According to PBE, SnGe6Si (space group P3m1) has a N(E) within ~0.4 eV of EF of 0.080 states/eV per atom.
According to HSE06@PBE, the (11-20) surface of AlBN2 (space group P3m1) (7.1 Å film) has an ionization energy of 5.84 eV.
At the PBEsol level, a neutral N-on-C antisite in TiVCN (space group P4/mmm) (32-atom cell) shows a N(E) within ~0.4 eV of EF of 0.496 states/eV per atom.
At the PBE+D3 level, wurtzite indium phosphide(10-10) surface (space group P63mc) (10.8 Å film) shows an ionization energy of 5.17 eV. Measurements on InP (F-43m) find an ionisation energy of 5.85 eV.
According to r2SCAN+rVV10, BiSbSe2Te (space group R3m) has a calculated lowest direct band-gap energy E_dir of 0.771 eV. Experiment gives BiSbSe2Te (tetradymite solid solution, R-3m) a band gap of 0.3 eV (77 K, scanning tunneling spectroscopy).
According to PBEsol, a neutral vacancy on the Ni sublattice in V2CoNiSi2 (space group R3m) (24-atom cell, from the pure elements) has an E_form of 1.36 eV.
At the PBEsol level, a neutral C vacancy (next to 2 Mo, 3 Ta and 1 W) in Ta2WMoC4 (space group Amm2) (24-atom cell, from the pure elements) shows an E_form of 1.42 eV.
According to HSE06@PBE, LiNbS3(11-20) surface (space group R-3) (9.2 Å film) has a calculated lowest direct band-gap energy E_dir of 1.828 eV.
According to PBE, zinc-blende aluminum phosphide(110) surface (5.8 Å film) (remark: doubtful: it includes the strain energy of another functional's geometry) has a surface energy σ of 0.96 J m-2.
According to PBE+D3(BJ), a 2D slab of GeCrTe3 (space group R-3) (2 layers) has a largest on-site spin moment of 2.816 μ_B.
According to SevenNet-0 (machine-learned potential), a neutral vacancy on the Si sublattice in FeB-type lanthanum monosilicide (space group Pnma) (32-atom cell, Si-rich) has an E_form of 1.62 eV.
According to PBE, the (11-20) surface of CoNiAs2 (space group P-3m1) (3.6 Å film) has a surface energy σ of 0.54 J m-2.